Calculated properties

GaVCGe in P3m1, #156; MACE-MPA-0 (machine-learned potential); C44: 20.18 GPa
L12 Cu3Al in Pm-3m; DFT-PBE; C44: 84.10 GPa; ν_VRH: 0.343
bcc Mo; DFT-PBEsol; C44: 107.2 GPa; melting temperature Tm: 2788 K; ν_VRH: 0.305; polycrystalline longitudinal sound velocity: 6.582 km/s; transverse acoustic velocity vT in polycrystalline form: 3.489 km/s; Debye characteristic temperature from elastic data: 467.2 K; vs experimental value: C44 110 GPa (single crystal, 293 K, ultrasonic), melting point 2610 °C (>99% pure), Poisson's ratio 0.32 (bcc, 298 K), longitudinal speed of sound 6485 m/s (bcc, polycrystal), transverse speed of sound 3.35 km/s (polycrystal, 295 K), Debye temperature 460 K (calorimetric, natural isotopic composition)
Mn3Co in P4/mmm, #123; PET-OMat-S (machine-learned potential); C44: 100.1 GPa; ν_VRH: 0.307; polycrystalline longitudinal sound velocity: 5.293 km/s; transverse acoustic velocity vT in polycrystalline form: 2.793 km/s; Debye characteristic temperature from elastic data: 407.1 K
Cu in Fm-3m, #225; DFT-PBEsol; C44: 96.70 GPa; ν_VRH: 0.338; polycrystalline longitudinal sound velocity: 5.185 km/s; transverse acoustic velocity vT in polycrystalline form: 2.567 km/s; Debye characteristic temperature from elastic data: 382.9 K; vs experimental value: C44 75 GPa (from elastic measurements), Poisson's ratio 0.35 (fcc, 293 K), longitudinal speed of sound 5.01 km/s (approximate), transverse speed of sound 2.27 km/s (approximate), Debye temperature 345 K (0 K, from elastic constants)
SnSiO4 in P-3m1, #164; MACE-MPA-0 (machine-learned potential); C44: 3.58 GPa
InScAlN3 in P3m1, #156; PET-OMat-S (machine-learned potential); C44: 59.14 GPa; ν_VRH: 0.315; polycrystalline longitudinal sound velocity: 6.951 km/s; transverse acoustic velocity vT in polycrystalline form: 3.616 km/s; Debye characteristic temperature from elastic data: 503.0 K
Ga4P2AsSb in R3m, #160; DFT-PBE; C44: 35.01 GPa; ν_VRH: 0.247; Vickers hardness predicted by an empirical model: 5.592 GPa; polycrystalline longitudinal sound velocity: 4.845 km/s; transverse acoustic velocity vT in polycrystalline form: 2.808 km/s; Debye characteristic temperature from elastic data: 322.7 K